Calculated properties

Calculations on Ti3Cu (Pm-3m) with BLYP (remark: without LO-TO splitting) yield a highest Γ-point phonon frequency of 233 cm-1.

Measurements on C6H10N22O4 (P-1) at ambient pressure find a highest zone-centre phonon of 3417 cm⁻¹ (infrared). Calculations on C6H10N22O4 (P-1) (at 1.5 GPa) with PET-OMAD-S+D3(BJ) (machine-learned potential) (remark: without LO-TO splitting) yield a highest Γ-point phonon frequency of 3421 cm-1.

With SevenNet-l3i5 (machine-learned potential), we obtain for SnGaF5 (Immm) (remark: without LO-TO splitting) a highest Γ-point phonon frequency of 509 cm-1.

Calculations on C18H10F3NO6S4 (P-1) with PET-OMat-S+D3(BJ) (machine-learned potential) (remark: without LO-TO splitting) yield a highest Γ-point phonon frequency of 3136 cm-1.

With SevenNet-0 (machine-learned potential), we obtain for Ta4Au (I4/m) (remark: doubtful: it relaxed to a cell whose proportions differ from the given one's by over 8%; without LO-TO splitting) a highest Γ-point phonon frequency of 127 cm-1.

With MACE-MPA-0+D3(BJ) (machine-learned potential), we obtain for HgInBr4 (P-1) (remark: without LO-TO splitting) a highest Γ-point phonon frequency of 236 cm-1.

Calculations on Cd2Pb (Fm-3m) with PET-OMat-S (machine-learned potential) (remark: without LO-TO splitting) yield a highest Γ-point phonon frequency of 60 cm-1.

Calculations on C20H8S2 (P21/c) (at 4.5 GPa) with r²SCAN+D3(BJ) (remark: without LO-TO splitting) yield a highest Γ-point phonon frequency of 3269 cm-1.

Calculations on RbTiPO5 (Pna21) (at 10 GPa) with r2SCAN (remark: without LO-TO splitting) yield a highest Γ-point phonon frequency of 1175 cm-1.

Calculations on CuZn5Ga4 (R-3m) with PBEsol (remark: without LO-TO splitting) yield a highest Γ-point phonon frequency of 221 cm-1.

Calculations on Ag7Al (Pmmm) with PET-OMAD-S (machine-learned potential) (remark: without LO-TO splitting) yield a highest Γ-point phonon frequency of 223 cm-1.

With MACE-MPA-0 (machine-learned potential), we obtain for Ti2NbAl (P4/mmm) (remark: without LO-TO splitting) a highest Γ-point phonon frequency of 263 cm-1.

With PET-OMat-S (machine-learned potential), we obtain for ZnZr3C2 (P63/mmc) (remark: without LO-TO splitting) a highest Γ-point phonon frequency of 565 cm-1.

With MACE-MPA-0 (machine-learned potential), we obtain for CaGe2Te3 (Immm) (remark: without LO-TO splitting) a highest Γ-point phonon frequency of 194 cm-1.

With PBEsol, we obtain for MgSnTe2 (P4/nmm) (remark: without LO-TO splitting) a highest Γ-point phonon frequency of 239 cm-1.

With SevenNet-0 (machine-learned potential), we obtain for CsH3Zn2S2O10 (C2/m) (remark: without LO-TO splitting) a highest Γ-point phonon frequency of 3716 cm-1.